crystal; space group; system; method; remark; result; expt.
NbMoN2; #164; -; SevenNet-l3i5 (machine-learned potential); -; bulk modulus 246 GPa; -
BaSrHf2O6; #65; -; DFT (PBE); doubtful: it includes the strain energy of another functional's geometry; formation energy -3.42 eV per atom; -
W2SnMoSe4Te4; #8; -1% equibiaxial strain in (100); rev-vdW-DF2; -; "lattice constant a 28.54 Å; lattice constant b 3.446 Å; lattice constant c 6.018 Å; density 7.995 g/cm³; mean distance to the nearest neighbour 2.649 Å; shortest distance from Mo to its first shell of neighbours 2.574 Å"; -
AuGaS2; #156; -; PET-MAD-S 1.6 (machine-learned potential); -; volume 21.4 Å³ per atom; -
GaBN2; #25; -; r2SCAN meta-GGA; -; calculated smallest direct gap 2.456 eV; -
NbSeTe; #156; +1.5% equibiaxial strain in (0001); PBE+D3(BJ); -; "lattice constant a 3.565 Å; lattice constant c 25.30 Å; density 7.141 g/cm³; mean distance to the nearest neighbour 2.680 Å; shortest distance from Nb to its first shell of neighbours 2.597 Å; longest distance from Nb to its first shell of neighbours 2.802 Å"; -
Se; P3121; +4.5% biaxial strain in the (0001) plane, other dimensions held; PBE+D3(BJ); -; "mean distance to the nearest neighbour 2.429 Å; shortest distance from Se to its first shell of neighbours 2.429 Å; longest distance from Se to its first shell of neighbours 2.429 Å"; -
CrN; I4/mmm; +0.5% biaxial strain in the (001) plane; DFT-LDA; doubtful; density of states within about 0.4 eV of the Fermi level 0.723 states/eV per atom; -
LaMn5Co2O12; #12; -; r2SCAN meta-GGA; -; largest spin moment on one atom 3.880 μB; -
Ag3IBr2; P-3m1; -; r2SCAN meta-GGA; -; formation energy -0.49 eV per atom; -
Ru3NiSi4; #6; (100) biaxial strain, ε∥ = -3.6%, ε⊥ = 0; DFT (PBEsol); doubtful; energy relative to the unstrained cell 57.93 meV/atom; -
C9Si7; #6; -; GFN1-xTB (tight binding); -; volume 10.7 Å³ per atom; -
In5P2As3; Imm2; +1.5% biaxial strain in the (010) plane; HSE06 hybrid DFT; -; calculated smallest direct gap 0.528 eV; In5P2As3 (alloy, F-43m): band gap 0.79 eV (film, 77 K, photoluminescence)
FeNbS4; #187; +3% equibiaxial strain in (0001); vdW-DF2; -; "density of states within about 0.2 eV of the Fermi level 0.764 states/eV per atom; spin polarisation near the Fermi level -25.11 %; largest spin moment on one atom 1.757 μB"; -
Fe3SnGe; #160; -2.25% equibiaxial strain in (0001); DFT (PBE); -; "density of states within about 0.2 eV of the Fermi level 0.604 states/eV per atom; spin polarisation near the Fermi level 8.41 %; largest spin moment on one atom 2.076 μB; energy relative to the unstrained cell 15.57 meV/atom; mean in-plane stress, positive in tension -7.675 GPa"; -
Ge5Si; #44; +1.5% equibiaxial strain in (001); r2SCAN meta-GGA; -; volume 22.7 Å³ per atom; -
MoReS3Se; #187; +3% equibiaxial strain in (0001); PBE+D3(BJ); -; "lattice constant a 3.232 Å; lattice constant c 24.09 Å; density 6.970 g/cm³; mean distance to the nearest neighbour 2.427 Å; shortest distance from S to its first shell of neighbours 2.370 Å; longest distance from S to its first shell of neighbours 2.421 Å"; -
SiO2 (silicon(IV) oxide); #19; +0.75% equibiaxial strain in (100); DFT (PBE); -; "longest distance from O to its first shell of neighbours 1.626 Å; strain normal to the (100) plane 0.154 %"; -
SnO; Pmn21; -; PBE+D3(BJ); -; longest distance from O to its first shell of neighbours 2.169 Å; -
NiPd; #221; -; r2SCAN meta-GGA; -; "density of states within about 0.2 eV of the Fermi level 0.951 states/eV per atom; mean Fermi velocity 3.997 10⁵ m/s; spin polarisation near the Fermi level -74.20 %; largest spin moment on one atom 0.920 μB"; -
TiSiC2; #186; -; DFT (PBEsol); -; mean electron effective mass 0.37 electron masses; -
Pb2ZrTiO6 (lead zirconate titanate 50/50); #107; -; DFT-LDA; -; formation energy -2.75 eV per atom; -
L10 iron platinum; -; -; SCAN; -; volume 13.5 Å³ per atom; volume 13.70 Å³/atom (diffraction)
Al2Ni; #225; at the lattice parameters of Al2Cu; optB86b-vdW; -; "density of states within about 0.2 eV of the Fermi level 0.452 states/eV per atom; mean Fermi velocity 8.781 10⁵ m/s; largest spin moment on one atom 0.000 μB"; -
Al4SbAs3; P-43m; -; HSE06@PBE; -; calculated smallest direct gap 1.340 eV; -
HfZr2TaSe8; #10; -2.4% strain applied along the [001] axis; PBE+D3(BJ); -; "lattice constant a 6.340 Å; lattice constant b 3.652 Å; lattice constant c 11.82 Å; density 7.118 g/cm³; mean distance to the nearest neighbour 2.645 Å; shortest distance from Se to its first shell of neighbours 2.609 Å"; -
Y2MoN2O2; P-6m2; at 2.5 GPa; DFT (PBE); doubtful; largest spin moment on one atom 0.522 μB; -
HfZr; #187; -3% equibiaxial strain in (0001); DFT (PBEsol); without LO-TO splitting; highest zone-center phonon frequency 147 cm⁻¹; -
CdCo3O4; Pm; -; DFT (PBEsol); not the ground state; "density of states within about 0.2 eV of the Fermi level 0.751 states/eV per atom; spin polarisation near the Fermi level -69.27 %; largest spin moment on one atom 2.508 μB"; -
Al2PAs; #160; -; DFT (PBE); -; "transverse speed of sound in a polycrystal 3.804 km/s; elastic Debye temperature 447.9 K"; -
InAlSe3; P63/mmc; -; DFT (PBE); -; formation energy -0.56 eV per atom; -
Hg2B; P42/mnm; -; PBE+D3(BJ); -; density of states within about 0.2 eV of the Fermi level 0.339 states/eV per atom; -